Q: What does SevenNet-0 (machine-learned potential) give for Fe3NiB4 (Pmn21) (remark: without LO-TO splitting)?
A: The highest phonon wavenumber at q = 0 (without LO–TO splitting) is 748 cm⁻¹.

Q: What does DFT-PBEsol give for InGaN2 (R3m) (remark: without LO-TO splitting)?
A: The highest phonon wavenumber at q = 0 (without LO–TO splitting) is 647 cm⁻¹.

Task: estimate the PBE+D3(BJ) result for NaCl-type AgCl (remark: without LO-TO splitting).
Answer: highest phonon wavenumber at q = 0 (without LO–TO splitting) 117 cm⁻¹
In experiments on it, the highest zone-centre phonon is 119 cm⁻¹ (25 K, far-infrared reflection).

Q: What does DFT-PBE give for hexagonal LaBr3 (remark: without LO-TO splitting)?
A: The highest phonon wavenumber at q = 0 (without LO–TO splitting) is 148 cm⁻¹.

Task: estimate the DFT (LDA) result for a 2D form of BiSbTe3 (+1.5% equibiaxial in-plane strain) (remark: without LO-TO splitting).
Answer: highest phonon wavenumber at q = 0 (without LO–TO splitting) 167 cm⁻¹

Q: What does DFT (r2SCAN) give for WC-type NbN (remark: without LO-TO splitting)?
A: The highest phonon wavenumber at q = 0 (without LO–TO splitting) is 534 cm⁻¹.

Task: estimate the MACE-MPA-0 (machine-learned potential) result for Si3Sn (P-4m2) (+1.6% (001) biaxial strain, out-of-plane dimension fixed) (remark: without LO-TO splitting).
Answer: highest phonon wavenumber at q = 0 (without LO–TO splitting) 385 cm⁻¹

Task: estimate the DFT-PBE result for wurtzite GaN (+1.5% biaxial strain parallel to (11-20)) (remark: without LO-TO splitting).
Answer: highest phonon wavenumber at q = 0 (without LO–TO splitting) 636 cm⁻¹
As measured, unstrained GaN (P63mc) has a highest zone-centre phonon of 692 cm⁻¹ (300 K, inelastic x-ray scattering).